Simulation summary

With PET-OMAD-S (machine-learned potential), we obtain for WC-type zirconium monosulfide (-2% biaxial strain in the (10-10) plane) a cell volume per atom of 16.8 Å^3/atom. As measured, unstrained ZrS (P4/nmm) has a volume of 19.88 Å³/atom (diffraction). Calculations on zinc-blende mercury selenide [F-43m, No. 216] (-1% biaxial strain in the (111) plane) with r2SCAN (remark: without LO-TO splitting) yield a highest optical phonon frequency at Γ of 120 cm-1. As measured, unstrained HgSe (F-43m) has a highest zone-centre phonon of 133 cm⁻¹ (90 K, Raman scattering).